{"formula": "SnS", "sg": "No. 87", "xc": "r²SCAN", "mean atomic volume [Å3/atom]": 30.4, "expt.": "SnS (Pnma): volume 24.54 Å³/atom (diffraction)"}
{"formula": "Sr2K2STe2", "sg": "No. 71", "xc": "r²SCAN", "mean atomic volume [Å3/atom]": 36.9}
{"formula": "Cu3Ba4", "sg": "No. 12", "xc": "r²SCAN", "mean atomic volume [Å3/atom]": 38.1}
{"formula": "Zn4HgTe5", "sg": "No. 119", "xc": "r²SCAN", "mean atomic volume [Å3/atom]": 29.9}
{"formula": "Mo4W4Nb3Ta3", "sg": "No. 65", "xc": "r²SCAN", "mean atomic volume [Å3/atom]": 16.6}
{"formula": "ZnHf2C", "sg": "No. 166", "xc": "r²SCAN", "mean atomic volume [Å3/atom]": 16.0}
{"formula": "Mg3Y4Co2", "sg": "P2/m", "xc": "PET-OMat-S (machine-learned potential)", "mean atomic volume [Å3/atom]": 23.9}
{"formula": "La3Pt3InGa2", "sg": "Amm2", "xc": "BEEF-vdW", "mean atomic volume [Å3/atom]": 23.3}
{"formula": "Ir2Ni", "sg": "Pnma", "xc": "GGA-PBEsol", "mean atomic volume [Å3/atom]": 13.0}
{"formula": "CuSn2As3", "sg": "Cc", "xc": "r2SCAN+D3(BJ)", "mean atomic volume [Å3/atom]": 25.1}
{"formula": "AlSiO3", "sg": "No. 162", "xc": "HSE06", "mean atomic volume [Å3/atom]": 10.7}
{"formula": "MoW4S7Se3", "sg": "No. 8", "xc": "rVV10", "mean atomic volume [Å3/atom]": 19.5}